Calculations on ordered TaSe1.75S0.25 (Cm) with rev-vdW-DF2 (remark: doubtful: it includes the strain energy of another functional's geometry) yield a formation enthalpy of -0.85 eV/atom.

Calculations on Ag2SiSTe2 (Cmc21) with GGA-PBEsol yield a formation enthalpy of -0.11 eV/atom.

Calculations on HfTaSi (hafnium tantalum silicide) (I4/mmm) with GGA-PBEsol yield a formation enthalpy of -0.70 eV/atom.

Calculations on rhenium ditelluride (Pa-3) with vdW-DF2 (remark: doubtful: it includes the strain energy of another functional's geometry) yield a formation enthalpy of 0.64 eV/atom.

Calculations on Zr4AsS5 (C2/m) with r²SCAN+D3(BJ)-ATM (remark: doubtful: it includes the strain energy of another functional's geometry) yield a formation enthalpy of -1.76 eV/atom.

Calculations on intermetallic SrAgBi (P63mc) with r²SCAN (remark: doubtful: it includes the strain energy of another functional's geometry) yield a formation enthalpy of -0.70 eV/atom.

With optB86b-vdW, we obtain for intermetallic Sc3Au2Al4 (C2/m) (remark: doubtful: it includes the strain energy of another functional's geometry) a formation enthalpy of -0.66 eV/atom.

With r²SCAN, we obtain for intermetallic TiPdCuIn (F-43m) a formation enthalpy of -0.41 eV/atom.

With r²SCAN, we obtain for ordered Ga0.4Al0.6As0.6Sb0.4 (I-4m2) a formation enthalpy of -0.38 eV/atom.

Calculations on CmCd3O4 (Pm-3m) with r²SCAN yield a formation enthalpy of -1.73 eV/atom.

Calculations on intermetallic Pt2Co3Cu3 (C222) with HSE (remark: doubtful: the cell isn't fully relaxed) yield a formation enthalpy of -0.24 eV/atom.

With r²SCAN, we obtain for intermetallic Fe3Co2Ni (P3m1) (remark: not the ground state; doubtful) a formation enthalpy of 0.03 eV/atom.

Calculations on C15 NbCr2 (Fd-3m) with RPA@r²SCAN yield a formation enthalpy of -0.06 eV/atom. In experiments on NbCr2 (Fd-3m), the formation enthalpy is -8.701 kJ/mol (drop solution calorimetry).

With r²SCAN, we obtain for ordered LaAl0.5Ga0.5 (Cmcm) a formation enthalpy of -0.59 eV/atom.

With r²SCAN+rVV10, we obtain for Ti3Cu2O (titanium copper oxide) (P4132) (remark: doubtful: it includes the strain energy of another functional's geometry) a formation enthalpy of -1.06 eV/atom.

Calculations on intermetallic Hf5CoZn4 (P4/mmm) with DFT-LDA (remark: doubtful: it includes the strain energy of another functional's geometry) yield a formation enthalpy of -0.21 eV/atom.